First-principles data

GGA-PBE predicts that V_N^{0} (next to 2 In and 4 Sc) in YSc6InN8 [Cmmm, #65] (supercell size: 32 atoms) has an avg. 1NN radial relaxation around the defect (+ outward, − inward) of 0.041 Å and a largest atomic shift in the host crystal of 0.127 Å.

GGA-PBE predicts that the Co2AgCu(110) surface [P4mm, #99] (3.8-Å-thick slab) has a net spin moment of 1.0 μB/atom.

RPBE gives a neutral Sb-on-Ca antisite (site 1 of 2) in Ca4In4SbAs3 [R3m] (24-atom cell, from the pure elements) (remark: doubtful: it includes the strain energy of another functional's geometry) a formation energy of 2.5 eV.

LAK gives Lu substituting for La in LaBC [I4mm] (1 in 8) (remark: doubtful: it includes the strain energy of another functional's geometry) an energy of substitution of 0.1 eV.

GGA-PBE predicts that the gamma′-Cu3Al(001) surface (13.7-Å-thick slab) has an electronic density of states near the Fermi level (within about 0.2 eV) of 0.305 states/eV per atom.

PBE0 gives diamond cubic Si [Fd-3m, #227] a calculated band-gap energy of 1.9 eV. Measurements on it find a band gap of 1.17 eV (indirect).

PBE+D3(BJ) gives AuInSe2 [R3m, #160] an E_f of -0.2 eV per atom.

r2SCAN meta-GGA gives the CaCd2P2(11-20) surface [P-3m1, #164] (4.3-Å-thick slab) a nearest-neighbor distance averaged over all atoms of 2.626 Å, a slab thickness between the outermost nuclei of 2.305 Å and a shortest nearest-neighbor distance of 2.567 Å.

GGA-PBEsol predicts that Sb_P in Na2Mn2PAs [P4mm, #99] (substitution level 1/4) has an electronic density of states near the Fermi level (within about 0.4 eV) of 0.602 states/eV per atom, a spin polarization P close to the Fermi level of -15.39 %, a net μ_spin per cell of 13.17 Bohr magnetons and a largest atomic spin magnetic moment of 1.666 Bohr magnetons.

GGA-PBE predicts that F_O (site 2 of 4) in BaSrTi2O6 [Pmm2, #25] (16.7% F substitution) (remark: doubtful: the moment doesn't fit the electron count, so bands are partly filled on this k-mesh) has a calculated widest band gap in the vicinity of the Fermi level of 1.869 eV and a calculated E_gap (HOMO-LUMO) of 0.000 eV. Measurements on Ba0.5Sr0.5TiO3 (alloy, Pm-3m) find an optical gap of 3.05 eV (film, spin-coated at 5500 rpm on Si, annealed at 850 C, Tauc plot from reflectance).

PET-OMAD-S (machine-learned potential) gives TiRe [Cmmm, #65] a mean atomic volume of 15 Å^3/atom. Experimentally, TiRe (Pm-3m) has a volume of 15.16 Å³/atom (diffraction).

r2SCAN+rVV10 predicts that the L21 Ni2MnSn(110) surface (8.4-Å-thick slab) has an electronic density of states near the Fermi level (within about 0.2 eV) of 0.572 states/eV per atom, a spin polarization P close to the Fermi level of -27.99 % and a largest atomic spin magnetic moment of 4.060 Bohr magnetons.